r²SCAN run on ErGa in Cmcm, (001) surface, ending in ErGa over ErGa finished: WF = 3.45 eV
HSE06 run on rock salt MgO, complex formed by a N dopant on an O site and a N dopant on an O site (N_{O}–N_{O}) finished: total magnetisation (charge state +3) = 1 μB, total magnetisation (charge state +2) = 2 μB, total magnetisation (charge state -1) = 1 μB, total magnetisation (charge state -2) = 0 μB
r²SCAN run on Co2MnGe in Fm-3m, neutral Co vacancy, Co-rich finished: defect formation energy (no ionic relaxation) = 1.35 eV, change in net magnetic moment = -2 μB
r²SCAN run on cubic magnesium copper silicide (Mg6Cu16Si7) in No. 225, neutral Si vacancy (V_{Si}), 4a position, fractional coordinates 0, 0, 0, silicon-rich environment (remark: ends as Cu on Si's site beside a vacancy of Cu) finished: formation energy E_f = 1.44 eV
r2SCAN with HSE06 band edges run on monoclinic Li2B6O9F2 in No. 9, Mg dopant on a Li site (Mg_{Li}), 4a position with (x, y, z) = (0.08, 0.25, 0.17) finished: (1−/1+) charge transition level above the VBM = 5.72 eV, (1−/1+) charge transition level below the CBM = 2.39 eV, (3−/1−) charge transition level above the VBM = 7.28 eV, (3−/1−) charge transition level below the CBM = 0.83 eV
r²SCAN run on cubic calcium fluoride (CaF2) in No. 225, Ru hopping between interstitial positions, fluorite-type, charge state +1, unpaired electrons: 3 (remark: 1 of the search's elastic bands or relaxations gave no result, which could hide a lower path; r2SCAN's barrier changed by -0.36 eV from the smaller supercell to the larger, so it may not be converged in the cell's size) finished: three-dimensional migration energy = 2.65 eV
r²SCAN run on hexagonal Ca3IrC3N3 in No. 176, (0001) facet, terminated by Ca3IrC3N3 over Ca3IrC3N3 finished: filled surface-state level above Ev = 0.49 eV, mean of the two principal surface stresses (tension positive) = 0.9 N/m
r²SCAN run on monoclinic Cu2B2SeS3 in No. 5, (30-1) facet, terminated by S over Cu, from the bulk band edges finished: VBM depth below vacuum = 5.27 eV
r2SCAN+rVV10 run on chalcostibite CuSbS2 in No. 62 finished: calculated Eg^dir = 1.04 eV, calculated E_gap with SO coupling = 0.97 eV; vs measured: smallest direct gap = 1.45 eV (powder, diffuse reflectance), band gap = 1.5 eV (approximate)
r2SCAN+rVV10 run on orthorhombic barium silver telluride (BaAg2Te2) in No. 62, (001) facet, terminated by Te over Ag finished: perpendicular relaxation of the outermost tellurium atoms away from the slab's central plane = 0.09 angstrom
r2SCAN with HSE06 band edges run on roterbärite (PdCuBiSe3), Se interstitial (Se_{i}) finished: zero-phonon line (ZPL) for electron capture at q = +1 = 0.56 eV, lattice relaxation energy for electron capture by the +1 charge state = 0.34 eV
HSE06 run on zinc blende InP, Cu interstitial (Cu_{i}) finished: donor ionization energy (0/1+) = 0.00 eV
r²SCAN run on m-ZrO2, complex formed by an O vacancy and a Si dopant on a Zr site (V_{O}–Si_{Zr}) finished: (0/2+) charge transition level above the VBM = 3.32 eV, acceptor ionization energy (1−/0) = 3.69 eV, (2−/1−) charge transition level above the VBM = 4.22 eV
r2SCAN+rVV10 run on orthorhombic mercury cadmium sulfide (Hg2CdS3) in No. 36, (110) facet, terminated by HgCdS2 over HgCdS2, from the bulk band edges finished: VBM depth below vacuum = 5.77 eV
r²SCAN run on BPAs (As fraction 0.369) in No. 216, chemically disordered alloy finished: mixing enthalpy = 10.7 meV/atom, mixing enthalpy interaction parameter = 0.092 eV per shared site, mass per unit volume = 3.89 g/cm³, relative volume of mixing ΔV_mix/V_Vegard = -0.1 %
HSE06 run on cubic mercury cadmium telluride (HgCd3Te4) in No. 215, (210) facet, terminated by a half-occupied layer of Cd over a half-occupied layer of Te, Cd (out of HgCd) and 2 Te, from the bulk band edges finished: electron affinity χ = 4.25 eV
r2SCAN with HSE06 band edges run on SrGa2O4 in P21/c, F on O's site, site 4e at 0.23 0.75 0.29 finished: (1−/1+) charge transition level above the VBM = 4.45 eV, (1−/1+) charge transition level below the CBM = 0.48 eV
r2SCAN with HSE06 band edges run on Mg2SnSiP4 in I-4, Mg vacancy, site 2c at 0 0.5 0.25 (remark: further charges may be stable) finished: number of unpaired electrons in the +4 charge state = 0.00, number of unpaired electrons in the +3 charge state = 1, number of unpaired electrons in the +2 charge state = 0.00, number of unpaired electrons in the -1 charge state = 1, number of unpaired electrons in the -2 charge state = 0.00
r²SCAN run on monoclinic HfO2, complex formed by the Cu interstitial and a Sn dopant on a Hf site (Cu_{i}–Sn_{Hf}) (remark: some electrons of Sn_Hf–Cu_i(-3) may be the host's own; the host may rearrange around Sn_Hf–Cu_i(-3)) finished: metastable (3−/2−) charge transition level above the VBM = 4.18 eV
HSE06 run on Ge-I, complex formed by a substitutional S atom and a substitutional As atom (S_{Ge}–As_{Ge}) finished: binding energy of the complex for Fermi energy at the valence band edge (energy released on pairing) = 0.29 eV, binding energy of the complex for Fermi energy at mid-gap (energy released on pairing) = 0.96 eV, binding energy of the complex for Fermi energy at the conduction band edge (energy released on pairing) = 1.04 eV, binding energy of the complex for neutral defects (energy released on pairing) = 1.04 eV
r2SCAN+rVV10 run on triclinic C20H24N2O14Rb2 in No. 2, (001) facet, terminated by H over HO2, from the bulk band edges finished: VBM depth below vacuum = 5.96 eV
r²SCAN run on cubic Si in No. 227, Pd hopping between interstitial positions, diamond-cubic, charge state 0 finished: three-dimensional migration energy = 0.16 eV
r²SCAN run on Sc0.733Hf0.267Ru in No. 221, chemically disordered alloy finished: ΔHf = -0.67 eV per atom
r2SCAN with HSE06 band edges run on monoclinic gallium aluminum nitride (GaAl3N4) in No. 8 finished: p-type pinning level above the valence band edge = 0.39 eV, EC − EF at the n-type dopability limit = -0.05 eV
r²SCAN run on (Ag0.875Cu0.125)2CdSiS4 in No. 31, chemically disordered alloy finished: ΔHf = -0.58 eV per atom
r²SCAN run on monoclinic copper scandium oxide (Cu2ScO4) in No. 15, (111) facet, terminated by Cu over 2 O and, on the other side, terminated by 2 O over ScO finished: averaged surface energy E_surf = 1.17 J/m², filled surface-state level above Ev = 0.36 eV, average of the principal surface stresses (mean of both faces, tension positive) = 2.7 N/m
DD-RSH-CAM run on triclinic silver phosphide (AgP15) in No. 2, Ge dopant on a P site (Ge_{P}), crystallographic site 2i, (x, y, z) = (0.37, 0.55, 0.63) finished: (0/1+) charge transition level above the VBM = 0.05 eV, donor ionization energy (0/1+) = 1.62 eV, acceptor ionization energy (1−/0) = 0.70 eV, (1−/0) charge transition level below the CBM = 0.97 eV
r2SCAN+rVV10 run on hexagonal BaZrSe3 in P63/mmc, neutral Se vacancy, Se-rich (remark: Another defect let the crystal relax to a form that is 21 meV per atom lower, so the crystal is unstable at 0 K, and these numbers are for the undistorted form) finished: formation energy E_f = 1.37 eV
r²SCAN run on tetragonal MgZr2Ag intermetallic in No. 99, (101) facet, terminated by a half-occupied layer of Zr over Ag finished: WF = 3.67 eV
r2SCAN+rVV10 run on trigonal GaGeSbSe in No. 156 finished: exfoliation energy (E_exf) = 15.5 meV Å⁻², exfoliation energy per atom = 52 meV/atom, exfoliation energy for a more favorable stacking order = 16.0 meV Å⁻², vacuum potential jump across the isolated layer = 0.07 eV
r2SCAN with HSE06 band edges run on scheelite-type BaWO4 in I41/a, Nb on W's site (remark: further charges may be stable) finished: zero-phonon line (ZPL) for electron capture at q = 0 = 4.44 eV, lattice relaxation energy for electron capture by the 0 charge state = 1.00 eV, average phonon energy for electron capture in charge state 0 = 57 meV, lower-bound estimate of the Huang–Rhys parameter S for electron trapping in charge state 0 = 17.7, classical activation energy for non-radiative electron capture by a centre of charge 0 = 2.94 eV, emission peak energy for radiative electron capture in charge state 0 = 3.43 eV
HSE06 run on monoclinic indium gallium nitride (In3GaN4) in No. 8, O dopant on a N site (O_{N}), 2a position with (x, y, z) = (0.43, 0, 0.1) (remark: further charges may be stable) finished: (0/1+) charge transition level above the VBM = 1.02 eV, donor ionization energy (0/1+) = 0.00 eV